Rh3Sn (Pm-3m)
functional: PET-OMAD-S (machine-learned potential)
longitudinal wave speed cL in a polycrystal: 5.349 km s⁻¹
transverse elastic wave velocity in the polycrystal: 2.767 km s⁻¹
Debye temperature derived from elastic moduli: 375.0 K

UAsSe (P4/nmm)
functional: LDA
magnetization M: 0.73 Bohr magnetons per atom
lab value: saturation moment per atom = 0.43 μB (4.2 K, spontaneous moment from easy-axis magnetisation)

Au3InBiSb (Cmme), (2,2) superlattice
functional: SG4
remark: doubtful: it includes the strain energy of another functional's geometry
heat of formation: -0.03 eV atom⁻¹

Au2In2Bi (P-3m1)
functional: revTPSS
remark: doubtful: it includes the strain energy of another functional's geometry
heat of formation: -0.06 eV atom⁻¹

TiFeIrGa (F-43m)
functional: HSE06
mean atomic volume: 13.2 Å³/atom

Mn2FeIr2CoGa2 (P-4m2)
functional: r2SCAN
remark: doubtful: the cell's symmetry or starting geometry may have kept it from a lower structure
cell parameter a: 4.276 Å
length of lattice vector c: 5.797 Å
average nearest-neighbor distance: 2.576 Å

Y2PdPb (P21/m)
functional: r2SCAN
calculated band gap Eg: 0.00 eV

Mg2C3 (C2/m)
functional: RPA@r2SCAN
heat of formation: 0.08 eV atom⁻¹
lab value: Mg2C3 (Pnnm): formation enthalpy = 80 kJ/mol (298 K)

HgGeBi2 (I-42d)
functional: BLYP
remark: doubtful: it includes the strain energy of another functional's geometry
heat of formation: 0.14 eV atom⁻¹

CrFeNi8 (P4/n), (2,2) superlattice
functional: SevenNet-l3i5 (machine-learned potential)
heat of formation: -0.09 eV atom⁻¹

NiSnBi2 (P3m1)
functional: r2SCAN
mass density: 7.990 g cm⁻³
average nearest-neighbor distance: 2.653 Å
cell parameter a: 4.272 Å
length of lattice vector c: 7.829 Å
mean nearest-neighbor distance dNN(Bi): 2.566 Å

AlSe (Fm-3m)
functional: RPA@r2SCAN
heat of formation: -0.54 eV atom⁻¹